Ba2Li2STeF2 (space group P4mm, tetragonal) by DFT-LDA -> computed lowest direct bandgap 2.658 eV
HfNbCoSi2 (space group C2/m, monoclinic) by GGA-PBEsol -> DOS within ~0.2 eV of EF 0.588 states/eV per atom
Ni2CuAl3 (space group P3m1) by EAM (force field) (remark: doubtful: it relaxed to a cell whose proportions differ from the given one's by over 8%) -> bulk modulus B0 76 GPa
Cs2PtBi2 (space group Cmcm, orthorhombic) by r2SCANh -> computed electronic band gap 1.14 eV
phenacite-type Ge3N4, +3.6% shear strain between [1-100] and [11-20] by GGA-PBEsol -> electron band mass 0.24 m_0
InCo5S8 (space group C2/m, monoclinic) by MACE-MPA-0 (machine-learned potential) -> ΔHf -0.38 eV per atom
V3CoGaTe8 (space group R3m, rhombohedral) by r²SCAN (remark: doubtful: the cell's symmetry or starting geometry may have kept it from a lower structure) -> DOS within ~0.4 eV of EF 0.306 states/eV per atom, spin polarization near the Fermi level 61.13 %, maximum spin magnetic moment on a single atom 1.738 μ_B
moissanite-6H (SiC), +2.25% shear strain between [1-100] and [11-20] by Tersoff (force field) -> total energy per atom referenced to zero strain 2.955 meV/atom, σ_shear 4.063 GPa
Ni6Mn5Fe (space group C2/m, monoclinic) by r²SCAN (remark: doubtful: it relaxed to a cell whose proportions differ from the given one's by over 8%) -> magnetization M 2.23 μB per atom
α-MoO3 (space group Pnma), +2.4% biaxial strain in the (010) plane, other dimensions held by rev-vdW-DF2 -> computed lowest direct bandgap 2.941 eV; vs experiment: MoO3 (orthorhombic alpha-MoO3, Pnma): smallest direct gap 3.2 eV (nanostructure, diffuse reflectance spectroscopy)
Hg2Mg2S3Te (space group P4mm, tetragonal) by r²SCAN -> calculated density 6.141 g/cm3, mean nearest-neighbour (NN) spacing 2.594 angstrom, unit cell dimension a 3.778 angstrom, cell length c 12.76 angstrom, d_avg (Mg site to first-shell neighbours) 2.681 angstrom
K2CdZnF6 (space group Fm-3m, cubic) by HLE16 -> electron band mass 0.59 m_0